First-principles data

Q: What does HSE06 give for Cd<sub>3</sub>Mg<sub>2</sub>S<sub>5</sub> in I-4m2, No. 119?
A: The calculated smallest direct gap is 2.904 eV.

Task: estimate the r2SCAN0 result for Al<sub>2</sub>Bi<sub>3</sub>Ga in P3m1, No. 156 (at the lattice parameters of GaAl<sub>2</sub>Sb<sub>3</sub>).
Answer: calculated band gap 1.0 eV

Q: What does r²SCAN give for ZrTa5B6 in C2/m (-2% biaxial strain in the (001) plane)?
A: The lattice constant a is 10.66 Å, the lattice constant b is 3.209 Å, the lattice constant c is 9.289 Å, the density is 12.13 g/cm³, the mean distance to the nearest neighbour is 2.272 Å and the shortest distance from Ta to its first shell of neighbours is 2.254 Å.

Task: estimate the rVV10 result for Cl<sub>2</sub>PbSSr in P2/m, No. 10 (at the lattice parameters of SrCaSCl<sub>2</sub>).
Answer: hole mass (harmonic mean over directions) 1.150 m_e

Q: What does MACE-MPA-0 (machine-learned potential) give for alpha-BaCu<sub>2</sub>Se<sub>2</sub>?
A: The volume is 22 Å³/atom.
Experimentally, it has a volume of 21.78 Å³/atom (diffraction).

Q: What does r2SCAN+D3(BJ) give for GaAlSb2 in P63mc (remark: doubtful)?
A: The density of states within about 0.2 eV of the Fermi level is 0.235 states/eV per atom.

Task: estimate the GGA-PBEsol result for L12 Co<sub>3</sub>Ta in Pm-3m, No. 221 ([001]–[110] shear strain: +2.25%).
Answer: calculated band gap 0.0 eV

Task: estimate the GW (G0W0 from r2SCAN) result for SiC in P3m1.
Answer: calculated band gap 2.8 eV
Experimentally, SiC (phase not stated) has a band gap of 3.3 eV.

Q: What does r2SCAN+D3(BJ) give for NaC<sub>9</sub>H<sub>7</sub>O<sub>7</sub> in P-1, No. 2 (-0.5% [001] uniaxial strain) (remark: doubtful)?
A: The mean electron mass is 8.79 m_e.

Task: estimate the r²SCAN result for Nb<sub>3</sub>Ta<sub>4</sub> in P6/mmm, No. 191.
Answer: energy of formation 0.1 eV/atom

Task: estimate the SevenNet-l3i5 (machine-learned potential) result for BaCa<sub>2</sub>OSb<sub>2</sub>Sr in I4mm, No. 107.
Answer: volume 30 Å³/atom

Q: What does GFN1-xTB (tight binding) give for Mo<sub>2</sub>PtSe<sub>8</sub>Ti in P2/m, No. 10 (P = 2 GPa) (remark: doubtful: it relaxed to a cell whose proportions differ from the given one's by over 8%)?
A: The volume is 19 Å³/atom.

Task: estimate the GGA-PBEsol result for GdNbO4 in C2/c (-2% uniaxial strain along [010]) (remark: doubtful).
Answer: mean electron mass 2.69 m_e

Q: What does LDA give for Al<sub>5</sub>Ga<sub>3</sub>Rh<sub>8</sub> in P1, No. 1 (P1 ordering, 50% unlike pairs) (remark: doubtful: it includes the strain energy of another functional's geometry)?
A: The energy of formation is -0.8 eV/atom.

Task: estimate the HSE03 result for fct CoPt (-1.5% (001) biaxial strain).
Answer: mean in-plane stress, positive in tension -2.295 GPa

Task: estimate the GGA-PBEsol result for Zn2Fe3Ge in R-3m (spins 120° order).
Answer: net moment 0.0 μB/atom